Experimentally, UO (Fm-3m) has a volume of 14.89 Å³/atom (diffraction). Within r2SCAN, uranium monoxide (UO) [#166] (NSP calculation) is found to have a volume of 13.8 Å³ per atom.

Within r2SCAN, Ir2YK3O9 [#194] is found to have a volume of 13.9 Å³ per atom.

ReBe16B6 [Fd-3m] was studied in PBEsol, where its volume equals 7.5 Å³ per atom.

Within r2SCAN+rVV10, TlRbCs6O4 [#156] is found to have a volume of 30.9 Å³ per atom.